Calculated properties

Formula; Space group; Case; Theory; Remark; Result; measured
ZnGeAl; P4mm; -; PET-MAD-S 1.6 (machine-learned potential); -; formation energy per atom 0.22 eV/atom; -
CdCl2; -; 2D sheet; GLLB-SC; -; theoretical min. direct gap 6.753 eV; -
Ca2SiCO6; R32; +2.4% biaxial strain in the (0001) plane, other dimensions held; GGA-PBE; -; "nearest-neighbor distance averaged over all atoms 1.634 Å; d_min(C–first shell) 1.310 Å; distance from C to its farthest first-shell neighbor 1.310 Å"; -
Li2PbTiO4; I-4m2; -; GGA-PBE; -; theoretical band gap 0.39 eV; -
Mn2PCl; P3m1; -; GGA-PBEsol; not the ground state; "calculated density 4.535 g/cc; nearest-neighbor distance averaged over all atoms 2.251 Å; cell length a 3.159 Å; c-axis length 7.472 Å; ⟨d⟩ from the Cl site to its 4 NNs 2.414 Å"; -
K6S2HCl; C2; -; GGA-PBEsol; -; formation energy per atom -0.95 eV/atom; -
ZrBrCl; P4/nmm; -; SevenNet-l3i5 (machine-learned potential); -; cell volume per atom 24.9 Å³ per atom; -
FeSi; P213; on the lattice of RuSi; r2SCAN meta-GGA; -; "D(E) averaged from about 0.2 eV below to about 0.2 eV above E_F 0.750 states/eV per atom; spin polarization ratio near the Fermi energy -44.18 %; largest on-site spin moment 1.984 Bohr magnetons"; -
In2Ga3As5; C2; -; GGA-PBEsol; -; "calculated density 5.454 g/cc; nearest-neighbor distance averaged over all atoms 2.490 Å; cell length a 13.00 Å; b lattice parameter 5.835 Å; c-axis length 9.197 Å; lattice angle β of the conventional cell 134.8 deg"; -
β-Si3N4; P63/m; -2.4% uniaxial strain along [1-100]; revTPSS; -; theoretical min. direct gap 4.543 eV; unstrained Si3N4 (c (cubic), Fd-3m): band gap 4.8 eV
SrH2; Pnma; on the lattice of BaH2; optB88-vdW; -; m_h* (harmonic average over directions) 2.063 m_e; -
HgPbSTe; P3m1; -; MACE-MPA-0 (machine-learned potential); -; C44 5.63 GPa; -
Si; I-43m; -; SCC-DFTB (tight binding); doubtful; effective mass of electrons 0.64 m_e; Si (phase not stated): electron mass 0.19 m_e (light electrons (smaller of two masses))
Ta4InAlC2; P-6m2; -; GGA-PBEsol; -; cell volume per atom 14.7 Å³ per atom; -
Ca2PbMnO6; I4/m; -; GGA-PBEsol; -; largest on-site spin moment 2.692 Bohr magnetons; -
beta-MoB; Cmcm; -; PET-OMAD-S (machine-learned potential); -; cell volume per atom 10.2 Å³ per atom; MoB (I41/amd): volume 10.23 Å³/atom (diffraction)